Calculated properties

Formula & Space group & Case & Method & Calculated band gap [eV] & measured \\
\hline
C40 NbSi2 & P6222 & (0001) surface, 10.9 Å film & PW91 & 0.00 & bulk NbSi2 (P6222): band gap = 0 eV (a metal, no gap) \\
B20 manganese monosilicide (001) surface & - & 6.8-Å-thick slab & DFT-PBE & 0.00 & bulk MnSi (P213): band gap = 0 eV (a metal, no gap) \\
Cu2MnSn (001) surface & Cmcm & 6.5-Å-thick slab & DFT-PBEsol & 0.00 & - \\
MnP & Pnma & (100) surface, 10.3 Å film & RPBE & 0.00 & bulk MnP (Pnma): band gap = 0 eV (a metal, no gap) \\
Ru2NiAl3 (010) surface & Cmmm & 18.5-Å-thick slab & DFT-PBE & 0.00 & - \\
Cd3SeTe2 (100) surface & Imm2 & 9.0-Å-thick slab & DFT-PBEsol & 1.41 & - \\
MoWSi4 & Cmmm & - & optB86b-vdW & 0.00 & - \\
InAlO3 & P6_3/mmc & - & HSE06@PBE & 4.05 & - \\
aluminum antimonide (AlSb) & F-43m & - & r2SCAN+D3(BJ) & 1.47 & band gap = 1.6 eV (300 K) \\
NbMoS2Se2 & Pm & - & DFT-r2SCAN & 0.00 & - \\
alpha-cristobalite silica (001) surface & - & 5.3-Å-thick slab & HSE06@PBE & 5.24 & bulk SiO2 (quartz, P3121): band gap = 9.0 eV (approximate) \\
sellaite (magnesium fluoride) & - & (001) surface, 4.6-Å-thick slab & HSE06@PBE & 7.76 & bulk MgF2 (P42/mnm): optical gap = 11.8 eV (single crystal, approximate one-photon absorption edge) \\